When FeZr₄N₂ (Cmcm) is calculated with r2SCAN, the bulk modulus is 174 GPa.
We ran r2SCAN on Pt₃KSi (P6/mmm) and found that its volume is 18.3 Å³ per atom.
When Co₂LiP₅O₁₅ (Pc) is calculated with r2SCAN+U, the density is 3.14 g/cm³ and the energy above competing phases is 25 meV/atom.
We ran r2SCAN on Bi as a dilute alloying solute in Zr₃N (R-3c) and found that its heat of solution of Bi is 1.50 eV, its heat of solution of Bi at saturation is 2.78 eV and its change of volume by one atom of Bi is 3.1 Å³.
When Ni₂SrGe (P6₃/mmc) is calculated with PBEsol, the density is 6.18 g/cm³, the energy above competing phases is -28 meV/atom and the states at Fermi level is 0.57 per eV per atom.
When the (001) surface of Bi₂PtSr (P4/nmm) (sites: 1) is calculated with RPA, on RPBE's structures, the adsorption energy of H in the RPA is 0.48 eV.
When the (3-1-21) surface of Ca3Al2O6 (R-3) is calculated with r2SCAN, the surface energy is 1.22 J/m².
When InCd₂CuS₄ (Cm) is calculated with HSE06, the calculated band gap is 1.11 eV.
We ran r2SCAN on Ru₂Ba₃O₉ (R-3c) and found that its net moment is 0.29 μB per atom.
When Sc31GaO32(O2)16 (Cm) is calculated with r2SCAN, the net moment is 0.00 μB per atom.
When carbon at an interstitial site (Cᵢ) in V₃B₂ (P4/mbm) is calculated with r2SCAN, the binding energy of one added C atom is -1.19 eV, the volume that one added C atom takes up is 7.5 Å³ and the change of the cell's net moment with one C atom added is 0.00 μB.
When Ta₂Ti₂C₃ (R-3m) (face: (0 1 2)) is calculated with r2SCAN, the share of the equilibrium shape on {012} is 0.0 %.
We ran band alignment (HSE06, as a correction to r2SCAN+rVV10) on the (021) surface of V₂SrO₅ (Pmmn) (remark: about 1.3 eV more on a face of like energy) and found that its barrier for electrons from GaAs by HSE06 at the most stable face is 0.48 eV.
We ran r2SCAN on WNaO₃ (Pm-3m) and found that its volume is 11.7 Å³ per atom. As measured, it has a volume of 11.41 Å³/atom (diffraction).
We ran r2SCAN+rVV10 on Ru₃YB₂ (P6/mmm) and found that its bulk modulus is 241 GPa.
We ran r2SCAN+rVV10 on CuBaBr₃ (P2₁/c) and found that its bulk modulus is 28 GPa.
We ran r2SCAN on the (-135) surface of In₇Zn₈BP₈S₈ (P1) and found that its surface energy is 0.60 J/m².
When CuPd₂Ca₃ (Pnma) is calculated with r2SCAN, the shear modulus is 19 GPa and the Young's modulus is 50 GPa.
When MgAl2GeN4 (I-42m) is calculated with r2SCAN, the density is 3.89 g/cm³, the energy above competing phases is 37 meV/atom and the cohesive energy is 5.13 eV/atom.
When the (001) surface of Sc₅Te₈ (C2/m) is calculated with r2SCAN+rVV10, the surface energy is 0.59 J/m².
When Y6C2N (C2/m) is calculated with r2SCAN+D4, the barrier to sliding is 6.18 meV/Å² and the barrier to sliding, at the harder gap if there are two is 6.18 meV/Å².
When Zn2SiSe4 (I-4) is calculated with evGW0, the calculated band gap is 3.32 eV.
When the (012) surface of Ni₃CoGe₄ (P2₁/m) (no spin) is calculated with RPBE, the surface energy is 1.10 J/m².
We ran HSE06 on PbZn15Ta8N24 (P1) and found that its calculated band gap is 2.34 eV.